Calculated properties

Compound; Symmetry; Case; Theory; Remark; Result; experimental value
ScFeGe; No. 129; -; GGA-PBEsol; -; "density of electronic states g(E) within roughly 0.4 eV on either side of the Fermi level 0.999 states/eV per atom; spin polarisation near the Fermi level -33.64 %; maximum atom-resolved spin moment 1.343 μB"; ScFeGe (hexagonal Fe2P-type, P-62m): ordered moment = 0.53 μB (single crystal, for Fe, 4 K, single-crystal neutron diffraction)
Ir₃NiSi₂; No. 26; Ga(Si) (next to 9 Ir and 1 Ni), on 1 of 8 sublattice sites; r2SCAN meta-GGA; -; density of electronic states g(E) within roughly 0.4 eV on either side of the Fermi level 0.554 states/eV per atom; -
HfTi₂In; No. 123; -; BEEF-vdW; -; density of electronic states g(E) within roughly 0.4 eV on either side of the Fermi level 1.244 states/eV per atom; -
TiNb7Al4C4; P3m1; Mo substituting for Nb (site 3 of 7), 14.3% Mo; MVS; -; density of electronic states g(E) within roughly 0.4 eV on either side of the Fermi level 0.366 states/eV per atom; -
Sc₆Te₃SeS₂; No. 12; neutral V(Te) (site 1 of 2), simulation box of 36 atoms; vdW-DF2; -; density of electronic states g(E) within roughly 0.4 eV on either side of the Fermi level 0.593 states/eV per atom; -
Ru6Pt; C2/m; -; r2SCAN meta-GGA; -; density of electronic states g(E) within roughly 0.4 eV on either side of the Fermi level 0.993 states/eV per atom; -
Zr3Ti3CoSe2; P-62m; Cl substituting for Se, 16.7% Cl; r2SCAN+rVV10; -; density of electronic states g(E) within roughly 0.4 eV on either side of the Fermi level 0.728 states/eV per atom; -
FeRu2Ni2Cu; C2; -; GGA-PBEsol; not the ground state; "density of electronic states g(E) within roughly 0.4 eV on either side of the Fermi level 1.336 states/eV per atom; spin polarisation near the Fermi level 4.08 %; maximum atom-resolved spin moment 1.774 μB; ΔE_mix vs. C2 Ru₃Ni₂Cu and C2 Fe₃Ni₂Cu 45.92 meV atom⁻¹"; -